DFT results

- BaCo(SeO3)2 in Pnma, at a temperature of 300 K: r²SCAN+U median heat-carrier MFP 20 nm, median v_g (heat carriers) 2.2 km/s, median relaxation time of heat-carrying phonons 8.8 ps
- Rb3Ta(O2)4 in I-42m: r2SCAN high-frequency dielectric constant 2.61, ε_ion 5.37, refractive index (RI) 1.62, Δn 0.013, reflectance in the transparent region below the gap 0.055, α_el 16.8 Å³ per formula unit
- Mg4P6N12Se in I-43m: r2SCAN (remark: signs depend on the cell's orientation) second-order NLO tensor element d14 2.66 pm/V
- CaNi2Si in P6_3/mmc: r2SCAN centroid of the Ca-projected phonon DOS 154 1/cm, centroid of the Ni-projected phonon DOS 192 1/cm, centroid of the Si-projected phonon DOS 284 1/cm
- nickelphosphide (trinickel phosphide): r2SCAN relative volume increase due to zero-point motion 0.61 % of volume, volume V at T = 300 K 10.77 Å3/atom, density at 300 K 7.98 g/cc, B_static 220 GPa, bulk modulus B at 0 K 214 GPa, bulk modulus B at 300 K 208 GPa; vs measured: volume = 10.98 Å³/atom (diffraction), density = 7.66 g/cm³ (X-ray), bulk modulus = 195 GPa (schreibersite, 298 K, isothermal, 3rd-order Birch-Murnaghan fit, powder and single-crystal data combined, synchrotron XRD compression)
- BeCdGe2As4 in I-4, free holes: HSE06 + SOC maximum PF/τ at 300 K 8.2 ×10¹⁰ W/(m K² s), maximum PF/τ at 600 K 31 ×10¹⁰ W/(m K² s), maximum PF/τ at 900 K 61 ×10¹⁰ W/(m K² s)
- Sr2RhRuO6 in R-3: r2SCAN averaged Sr self-IFC 115 N/m, averaged Rh self-IFC 387 N/m, averaged Ru self-IFC 465 N/m, averaged O self-IFC 174 N/m
- Ba2BiScO5 in Cmc2_1, free holes: r²SCAN + SOC (remark: The holes are so heavy that they may hop rather than move in bands, which the calculation assumes) thermopower S with 1e+18 carriers/cm³ at 900 K 842 μV K⁻¹, thermopower S with 1e+19 carriers/cm³ at 900 K 644 μV K⁻¹, thermopower S with 1e+20 carriers/cm³ at 900 K 445 μV K⁻¹, thermopower S with 1e+21 carriers/cm³ at 900 K 244 μV K⁻¹
- ordered Mg0.5Hg0.5S in Cm: r2SCAN C44 23.1 GPa, C55 18.6 GPa, C66 13.1 GPa, C15 2.6 GPa, C25 6.5 GPa, C35 -9.5 GPa
- Zr2RuPdSb2 in I-42d: r2SCAN maximum polar LO phonon wavenumber 251 1/cm
- lead(II) zirconate in I4/mcm: r2SCAN K_0 163 GPa; vs measured: PbZrO3 (Pbam): bulk modulus = 102 GPa
- ordered Mg0.5Cd0.5S in P3m1, conduction electrons: HSE06 + SOC thermopower S with 1e+18 carriers/cm³ at 300 K -302 μV K⁻¹, thermopower S with 1e+19 carriers/cm³ at 300 K -127 μV K⁻¹, thermopower S with 1e+20 carriers/cm³ at 300 K -33 μV K⁻¹